Formula	Space group	Case	Method	Volume [Å³ per atom]	experiment
HgSnN2	R3m, #160	[11-20] axis strained uniaxially by -1.2%	DFT-PBEsol	16.2	-
K3P (potassium phosphide)	P63/mmc, #194	-	PET-OMAD-S+D3(BJ) (machine-learned potential)	31.5	-
Cd3ZnS3Se	R3m, #160	biaxially strained by +1.6% in the (10-10) plane	DFT-PBEsol	24.4	-
Ge2HfSnO6	P4/mmm, #123	-	DFT-PBE	13.6	-
ZrTiS4	P-3m1	-	optB88-vdW	21.0	-
SiGe	P63mc, #186	-	DFT-PBE	22.1	-
Ni6MgAlC2	P4/mmm, #123	P = 15 GPa	PET-MAD-S 1.6 (machine-learned potential)	9.9	-
cubic potassium niobate	-	biaxially strained by +2% in the (001) plane	PET-MAD-S 1.6+D3(BJ) (machine-learned potential)	13.1	unstrained KNbO3 (P4mm): volume = 12.98 Å³/atom (diffraction)
CdHgSTe	Pmm2	-	Stillinger-Weber (force field)	29.0	-
HfMoC	P3m1, #156	-	DFT-PBEsol	13.8	-
CdZnSSe	Pmm2, #25	P = 1 GPa	DFT-PBEsol	23.1	-
CuAu-ordered copper indium diselenide	-	-	vdW-DF2	28.6	CuInSe2 (I-42d): volume = 24.26 Å³/atom (diffraction)
Ba2YGaS5	Cmc21, #36	-	MACE-MPA-0+D3(BJ) (machine-learned potential)	26.0	-
HfWTi2O8	Cmmm, #65	-	CHGNet 0.3.0 (machine-learned potential)	11.6	-
SrRuPt	Imma, #74	-	DFT-PBEsol	18.9	-
BaO (barium oxide)	P4/nmm, #129	-	DFT (LDA)	19.2	-
TaTi3Si4	Pmmm, #47	P = 4.5 GPa	DFT-r2SCAN	14.3	-
NaO (sodium peroxide)	P-62m, #189	biaxially strained by -1.6% in the (11-20) plane	MACE-MPA-0 (machine-learned potential)	13.0	unstrained NaO (P-62m): volume = 12.48 Å³/atom (diffraction)
alpha-bismuth	-	-	SCAN	35.2	volume = 35.38 Å³/atom (diffraction)
Hf2Ti2CN3	R-3m, #166	[0001] axis strained uniaxially by +1.5%	DFT-PBE	11.0	-
Pb3Zr2SnO9	Pm	-	DFT-r2SCAN	14.4	-
YGa2	P6/mmm, #191	-	rSCAN	20.8	volume = 21.10 Å³/atom (diffraction)
KAg2BN2	I4/mmm, #139	-	DFT-PBE	15.5	-
InSbTe3	R3m, #160	-	vdW-DF-C09	31.1	-
LaCuOSe	P4/nmm	-0.5% biaxial strain in the (110) plane	PET-MAD-S 1.6 (machine-learned potential)	18.0	unstrained LaCuOSe (P4/nmm): volume = 18.19 Å³/atom (diffraction)
Mg6CdZnO8	C2/m, #12	[100] axis strained uniaxially by +2.25%	MACE-MPA-0 (machine-learned potential)	10.3	-
HfCoGe2Si2	R3m, #160	biaxially strained by -1% in the (11-20) plane	PET-MAD-S 1.6 (machine-learned potential)	15.9	-
rock-salt titanium nitride	-	[001] axis strained uniaxially by +2%	r²SCAN+D3(BJ)-ATM	9.5	unstrained TiN (Fm-3m): volume = 9.51 Å³/atom (diffraction)
zinc-blende mercury selenide	-	-	PET-MAD-S 1.6 (machine-learned potential)	29.8	volume = 28.15 Å³/atom (diffraction)
half-Heusler MgAuSn	F-43m, #216	-	PET-OMAD-S (machine-learned potential)	22.0	volume = 21.95 Å³/atom (diffraction)
K5Cl4I	R-3m	at 2 GPa	DFT-PBEsol	29.8	-
GeSi3	Pm, #6	-	Tersoff (force field)	20.6	-